* CrFeB₈ in #14: r2SCAN maximum local magnetic moment 0.82 Bohr magnetons, μ_0M 0.00 T, magnitude of the spin polarization at the Fermi level 0.00 %, magnetic energy difference ΔE = E_other − E_FM (lowest-energy other order) -14 meV per magnetic atom
* Lu₂MoFe₃ in #194: r2SCAN maximum local magnetic moment 2.49 Bohr magnetons, μ_0M 0.00 T, magnitude of the spin polarization at the Fermi level 0.00 %, magnetic energy difference ΔE = E_other − E_FM (lowest-energy other order) -88 meV per magnetic atom
* OsNbO₄ in #29: r2SCAN maximum local magnetic moment 0.37 Bohr magnetons, μ_0M 0.00 T, magnetic energy difference ΔE = E_other − E_FM (lowest-energy other order) -31.2 meV per magnetic atom
* cuprous ferrite (CuFeO₂) in #38: r2SCAN+U maximum local magnetic moment 3.76 Bohr magnetons, μ_0M 0.00 T, magnetic energy difference ΔE = E_other − E_FM (lowest-energy other order) -121 meV per magnetic atom [experimental value: CuFeO2 (delafossite, rhombohedral, R-3m): saturation moment per atom 1.25 μB (powder, in a saturating field, 8 K, pulsed-field magnetization); CuFeO2 (R-3m): ordered moment 4.4 μB (for Fe, by neutron diffraction)]
* CrRuSbO6 in P42nm: r2SCAN+U maximum local magnetic moment 2.38 Bohr magnetons, μ_0M 0.12 T, magnetic energy difference ΔE = E_other − E_FM (lowest-energy other order) -83 meV per magnetic atom
* TiMn₃RuP₄ in #11: r2SCAN+rVV10 maximum local magnetic moment 2.49 Bohr magnetons, μ_0M 0.00 T, magnitude of the spin polarization at the Fermi level 0.00 %, magnetic energy difference ΔE = E_other − E_FM (lowest-energy other order) -20 meV per magnetic atom
* TlYbZnCl7 in P-1: r2SCAN (remark: the magnetic order is undecided) maximum local magnetic moment 0.86 Bohr magnetons, μ_0M 0.04 T, magnitude of the spin polarization at the Fermi level 72 %, magnetic energy difference ΔE = E_other − E_FM (lowest-energy other order) 0.0 meV per magnetic atom
* SrCr3Si in P21/m: r2SCAN maximum local magnetic moment 2.92 Bohr magnetons, μ_0M 0.01 T, magnitude of the spin polarization at the Fermi level 36 %
* Sr₂ZnCoO₄ in #194: r2SCAN+U maximum local magnetic moment 2.39 Bohr magnetons, μ_0M 0.00 T, magnetic energy difference ΔE = E_other − E_FM (lowest-energy other order) -6 meV per magnetic atom
* Zn3VO5 in P21: r2SCAN+U (remark: the magnetic order is undecided) maximum local magnetic moment 1.57 Bohr magnetons, μ_0M 0.12 T, magnetic energy difference ΔE = E_other − E_FM (lowest-energy other order) 0.0 meV per magnetic atom
* MnFeF₆ in #147: HSE06 maximum local magnetic moment 4.13 Bohr magnetons, μ_0M 0.22 T, magnetic energy difference ΔE = E_other − E_FM (lowest-energy other order) -35 meV per magnetic atom
* Bi₂Mn₃O₉ in #197: r2SCAN+U maximum local magnetic moment 2.61 Bohr magnetons, μ_0M 0.61 T, magnetic energy difference ΔE = E_other − E_FM (lowest-energy other order) 10 meV per magnetic atom
* FeIn₂Si in #11: r2SCAN maximum local magnetic moment 1.27 Bohr magnetons, μ_0M 0.00 T, magnitude of the spin polarization at the Fermi level 0.00 %, magnetic energy difference ΔE = E_other − E_FM (lowest-energy other order) -12 meV per magnetic atom
* Sn2VO5 in Cc: r2SCAN+U+rVV10 (remark: the magnetic order is undecided) maximum local magnetic moment 2.08 Bohr magnetons, μ_0M 0.36 T, magnitude of the spin polarization at the Fermi level 91 %, magnetic energy difference ΔE = E_other − E_FM (lowest-energy other order) 3 meV per magnetic atom
* Ba10Ni5O17 in Immm: r2SCAN (remark: the magnetic order is undecided) maximum local magnetic moment 1.03 Bohr magnetons, μ_0M 0.03 T, magnitude of the spin polarization at the Fermi level 12 %
* NiTiB₆N₆F₆ in #147: r2SCAN+rVV10 (remark: the magnetic order is undecided) maximum local magnetic moment 1.72 Bohr magnetons, μ_0M 0.12 T
* NbFe₂Rh₃ in #123: r2SCAN (remark: the magnetic order is undecided) maximum local magnetic moment 3.13 Bohr magnetons, μ_0M 0.86 T, magnitude of the spin polarization at the Fermi level 19 %, magnetic energy difference ΔE = E_other − E_FM (lowest-energy other order) 1 meV per magnetic atom
* NaNiPO4 in Fdd2: HSE06 maximum local magnetic moment 1.74 Bohr magnetons, μ_0M 0.00 T, magnetic energy difference ΔE = E_other − E_FM (lowest-energy other order) -6 meV per magnetic atom
* MgRu₅ in #12: r2SCAN maximum local magnetic moment 0.92 Bohr magnetons, μ_0M 0.00 T, magnitude of the spin polarization at the Fermi level 0.00 %, magnetic energy difference ΔE = E_other − E_FM (lowest-energy other order) -6 meV per magnetic atom
* CoRh₃O₆ in #141: r2SCAN+U (remark: the magnetic order is undecided) maximum local magnetic moment 2.48 Bohr magnetons, μ_0M 0.00 T, magnitude of the spin polarization at the Fermi level 0.00 %, magnetic energy difference ΔE = E_other − E_FM (lowest-energy other order) -3 meV per magnetic atom
* FeRh₃PdAl₅ in #99: r2SCAN maximum local magnetic moment 1.31 Bohr magnetons, μ_0M 0.00 T, magnitude of the spin polarization at the Fermi level 0.00 %, magnetic energy difference ΔE = E_other − E_FM (lowest-energy other order) -129.9 meV per magnetic atom
* Nb₂Cr₃C₄ in #166: r2SCAN (remark: the magnetic order is undecided) maximum local magnetic moment 2.04 Bohr magnetons, μ_0M 0.26 T, magnitude of the spin polarization at the Fermi level 2 %, magnetic energy difference ΔE = E_other − E_FM (lowest-energy other order) -98 meV per magnetic atom
* NiAlBO₄ in #62: HSE06 maximum local magnetic moment 1.72 Bohr magnetons, μ_0M 0.00 T, magnetic energy difference ΔE = E_other − E_FM (lowest-energy other order) -3 meV per magnetic atom
* Ga₃TiO₆ in #11: r2SCAN+U maximum local magnetic moment 0.69 Bohr magnetons, μ_0M 0.00 T, magnetic energy difference ΔE = E_other − E_FM (lowest-energy other order) -25 meV per magnetic atom
* Cr3HfV2Te6 in P-31m: r2SCAN+rVV10 maximum local magnetic moment 3.98 Bohr magnetons, μ_0M 0.33 T, magnitude of the spin polarization at the Fermi level 100 %, magnetic energy difference ΔE = E_other − E_FM (lowest-energy other order) -83 meV per magnetic atom
* Ti₃Mn₂N in #155: r2SCAN maximum local magnetic moment 3.23 Bohr magnetons, μ_0M 0.00 T, magnitude of the spin polarization at the Fermi level 0.00 %, magnetic energy difference ΔE = E_other − E_FM (lowest-energy other order) -106 meV per magnetic atom
* Li2AgF6 in P42/mnm: PBE0 maximum local magnetic moment 0.41 Bohr magnetons, μ_0M 0.00 T, magnetic energy difference ΔE = E_other − E_FM (lowest-energy other order) -7 meV per magnetic atom
* NiSi(BO3)2 in R-3: HSE06 (remark: the magnetic order is undecided) maximum local magnetic moment 1.75 Bohr magnetons, μ_0M 0.29 T, magnetic energy difference ΔE = E_other − E_FM (lowest-energy other order) 0.0 meV per magnetic atom
* Li₈Mn₃Ge₄O₁₅ in #8: r2SCAN+U (remark: the magnetic order is undecided) maximum local magnetic moment 3.91 Bohr magnetons, μ_0M 0.17 T, magnetic energy difference ΔE = E_other − E_FM (lowest-energy other order) -172 meV per magnetic atom
* Y₂Co₂Se₅ in #8: r2SCAN+rVV10 maximum local magnetic moment 2.33 Bohr magnetons, μ_0M 0.00 T, magnetic energy difference ΔE = E_other − E_FM (lowest-energy other order) -151 meV per magnetic atom
* UMnIrSn in #216: r2SCAN maximum local magnetic moment 3.90 Bohr magnetons, μ_0M 0.28 T, magnitude of the spin polarization at the Fermi level 49 %, magnetic energy difference ΔE = E_other − E_FM (lowest-energy other order) -284 meV per magnetic atom
* Y₈C₃N in #166: r2SCAN+rVV10 maximum local magnetic moment 0.04 Bohr magnetons, μ_0M 0.06 T, magnitude of the spin polarization at the Fermi level 8 %